First-principles data

PBE gives Pb2SSe (R-3m) a ρ of 7.658 g/cm3, a mean nearest-neighbor separation of 3.035 Å, a unit-cell edge length a of 4.318 Å, a c-axis lattice parameter of 21.16 Å and an average distance from the Pb site to its 6 nearest neighbors of 3.054 Å.

WC predicts that α-MgCl2 (R-3m) (+3% biaxial strain in the (0001) plane) has a computed band gap E_g of 5.0 eV. In the lab, unstrained MgCl2 (R-3m) shows a band gap of 9.2 eV.

r²SCAN+rVV10 predicts that GaP (P6_3/mmc) (1.5 GPa) has an arithmetic mean of the Voigt and Reuss shear moduli of 24.20 GPa, a VRH Young's modulus of 63.24 GPa, a c11 of 229.8 GPa, a c12 of 107.8 GPa and a c13 of 5.09 GPa. In experiments on GaP (F-43m) at ambient pressure, the shear modulus is 56.5 GPa and the Young's modulus is 140 GPa.

r²SCAN+rVV10 gives zinc-blende BP (F-43m) a V/N of 12 Å³ per atom. When it is measured, the volume is 11.77 Å³/atom (diffraction).

GLLB-SC predicts that Li6F5Br (P2/m) (4 GPa) has a computed band gap E_g of 6.4 eV.

MEAM (force field) gives B2 CuPd (Pm-3m) a V/N of 13 Å³ per atom. In experiments on it, the volume is 13.34 Å³/atom (diffraction).

r²SCAN+rVV10 predicts that NiFe (P-6m2) has a ΔE_f of 0.0 eV/atom.

PET-OMat-S (machine-learned potential) gives SnGeSi4 (Imm2) (-2.25% (001) biaxial strain, out-of-plane dimension fixed) an elastic strain energy of 12.68 meV atom⁻¹ and an average in-plane normal stress (+ tensile, − compressive) of -4.068 GPa.

HSE06 gives HfSi5N8 (I-4) a computed E_g (direct) of 4.726 eV.

r²SCAN predicts that Ta2Al3C4 (P6_3/mmc) (2.5 GPa) has a V/N of 11 Å³ per atom.

PBE predicts that a sheet of BiSbGa2Te6 (remark: doubtful) has a hole conductivity effective mass (directional harmonic mean) of 1.335 m_0.

PBEsol predicts that CSi7 (Amm2) (-1% uniaxial strain along [010]) has a computed band gap E_g of 0.0 eV.

PET-MAD-S 1.6 (machine-learned potential) predicts that YHf2Zr (Pmm2) (ε_[001] = +2.4%, uniaxial) has a lowest zone-center optical phonon frequency (negative if imaginary) of 71.25 1/cm.

PBE predicts that an isolated sheet of Mo2SSe3 (uniaxially strained by +1% along a shortest lattice vector) has a unit-cell edge length a of 3.316 Å, a b-axis length of 5.669 Å, a mean nearest-neighbor separation of 2.476 Å, a distance between the outermost atomic planes of 3.383 Å, a shortest center-to-vertex distance in the S coordination polyhedron of 2.408 Å and a distance from sulfur to the furthest atom in its first coordination sphere of 2.424 Å.

r²SCAN gives Cs2ZnBr4 (Pnma) (+1.5% uniaxial strain along [010], other dimensions held) a CBM effective mass of 0.38 m_0.

PET-OMat-S (machine-learned potential) predicts that Ga5As4Sb (Cm) (+1.5% uniaxial strain along [010]) has a V/N of 25 Å³ per atom.